{"compound": "half-Heusler MgCuBi", "space_group": "F-43m", "method": "the relaxation of a second structure type (r²SCAN)", "change in DFT band gap on transformation to the ZrBeSi-type structure [eV]": 0.00, "ΔV/V for the transformation to the ZrBeSi structure type [%]": 2.9}
{"compound": "Th4P3S", "space_group": "R-3m, No. 166", "method": "DFT-r2SCAN", "density [g cm⁻³]": 8.81, "ΔE vs. competing phases [meV/atom]": 6, "E_coh [eV per atom]": 6.44, "DOS(EF) [per eV per atom]": 0.61}
{"compound": "alpha-TeO2", "method": "diffusion Monte Carlo on cohesion (with LDA's fixed nodes, against r²SCAN+rVV10)", "DMC correction to E_coh [eV per atom]": -0.35}
{"compound": "RbCuTe", "space_group": "P4/nmm", "method": "r²SCAN+rVV10", "volume [Å³/atom]": 28.5}
{"compound": "ordered PbSe0.25S0.75", "space_group": "R-3m, No. 166", "method": "DFT-HSE06", "computed minimum direct band gap [eV]": 0.79, "computed fundamental gap including spin–orbit effects [eV]": 0.27}
{"compound": "FeNiSb4", "space_group": "P2/m", "method": "DFT-r2SCAN", "shear modulus G [GPa]": 46, "Young modulus [GPa]": 117}
{"compound": "Mn2V3O8", "space_group": "C2/m, No. 12", "method": "r²SCAN+U+rVV10", "shear modulus G [GPa]": 49, "Young modulus [GPa]": 134}
{"compound": "Si2N3H", "space_group": "Cmc21, No. 36", "method": "DFT-r2SCAN", "heat of formation [eV per atom]": -1.09}
{"compound": "ScI2Br", "space_group": "C2/m, No. 12", "method": "r²SCAN+rVV10", "magnetization M [μ_B/atom]": 0.00}
{"compound": "V3AlC2", "space_group": "P63/mmc, No. 194", "method": "r²SCAN+DMFT at 600 K with a fixed double counting, paramagnetic", "DMFT-calculated electronic gap of the paramagnet [eV]": 0.0, "DMFT mass enhancement": 1.20, "instantaneous on-site magnetic moment m_inst (DMFT) [μB]": 1.748, "local magnetic moment at long times in dynamical mean-field theory [μB]": 0.10}
{"compound": "CaScSb", "space_group": "I4/mmm, No. 139", "method": "DFT-r2SCAN", "computed bandgap [eV]": 0.00}
{"compound": "CAsON2S2F5", "space_group": "P21/c", "method": "r²SCAN+rVV10", "magnetization M [μ_B/atom]": 0.00}
{"compound": "brownmillerite Sr2In2O5", "method": "r²SCANh", "heat of formation [eV per atom]": -2.36}
{"compound": "Li6O(AsO4)Cl", "space_group": "F-43m, No. 216", "method": "DFT-HSE06", "computed bandgap [eV]": 5.87}
{"compound": "T2-MgAl2C2", "space_group": "P-3m1", "method": "AFQMC on the volume (with the RPA's size correction)", "auxiliary-field QMC bulk modulus B [GPa]": 138, "equilibrium volume V0 from auxiliary-field QMC [Å³/atom]": 11.48, "AFQMC volume correction [%]": 0.7, "measured": "volume = 11.49 Å³/atom (298 K, diffraction)"}
{"compound": "BaSbF5", "space_group": "Pbcm, No. 57", "method": "DFT-r2SCAN", "density [g cm⁻³]": 4.79, "ΔE vs. competing phases [meV/atom]": -64, "E_coh [eV per atom]": 4.56}